Simulation summary

Ni5Au [P4/mmm, tetragonal]
functional: r²SCAN
frequency of the lowest Γ-point optical mode (negative values denote imaginary frequencies): 74.51 cm⁻¹

Sc2HfN2 [Immm, orthorhombic]
functional: PET-OMat-S (machine-learned potential)
shear modulus (VRH average): 96.37 GPa
VRH-averaged elastic modulus E: 236.8 GPa
isotropic Poisson ratio (VRH): 0.229
longitudinal wave velocity of the polycrystalline aggregate: 6.262 km/s
shear sound speed (polycrystalline): 3.714 km/s
ΘD (elastic): 507.0 K

BeZn2Te3 [P3m1, trigonal], pressurized to 1.5 GPa
functional: HSEsol
calculated min. direct gap: 2.860 eV

Z-phase TaCrN, +0.75% (001) biaxial strain
functional: LDA
density of states within about 0.2 eV of the Fermi energy: 0.373 states/eV per atom

Mg2AgInS4 [Cm, monoclinic]
functional: r²SCAN
formation energy from the elements: -1.09 eV atom⁻¹

ZnSiSb2 [I-42d], +1% biaxial strain in the (100) plane, other dimensions held
functional: r²SCAN
remark: without LO-TO splitting
highest phonon wavenumber at q = 0 (without LO–TO splitting): 333 cm⁻¹

Ta2GaB [R3m, rhombohedral]
functional: r²SCAN
mass density: 12.36 g/cc
mean nearest-neighbour distance: 2.369 Å
a-axis lattice constant: 3.164 Å
unit-cell edge length c: 20.57 Å
mean B-site bond distance (CN = 6): 2.220 Å

YScInGa [F-43m]
functional: HSE
calculated Eg: 0.00 eV

Cu2FeBr4 [I-42m, tetragonal]
functional: BEEF-vdW
formation energy from the elements: -0.52 eV atom⁻¹

Cd5S4Se [Cm, monoclinic], +3% uniaxial strain parallel to [010]
functional: r²SCAN
cell volume per atom: 26.2 Å^3/atom

gamma-TiCu [P4/nmm], -2.4% biaxial strain in the (100) plane
functional: HSE
cell volume per atom: 13.9 Å^3/atom
lab value: unstrained TiCu (P4/nmm): volume = 14.22 Å³/atom (diffraction)

Ba2Au2Sn [Immm, orthorhombic], (100) plane strained biaxially by +3%, remaining dimensions unchanged
functional: mBEEF
density of states within about 0.2 eV of the Fermi energy: 0.308 states/eV per atom

Hf6N2O [P-31m, trigonal], pressurized to 7.5 GPa
functional: r²SCAN
dilatation ΔV/V: -3.620 %

ZrRh3B [Pm-3m]
functional: MACE-MPA-0 (machine-learned potential)
remark: without LO-TO splitting
highest phonon wavenumber at q = 0 (without LO–TO splitting): 555 cm⁻¹

ZnIn2Te2Se2 [C2, monoclinic]
functional: TASK
electron band mass: 0.20 m_e

ScPd2Zn3 [P6/mmm, hexagonal]
functional: GGA-PBEsol
remark: doubtful
frequency of the lowest Γ-point optical mode (negative values denote imaginary frequencies): 28.41 cm⁻¹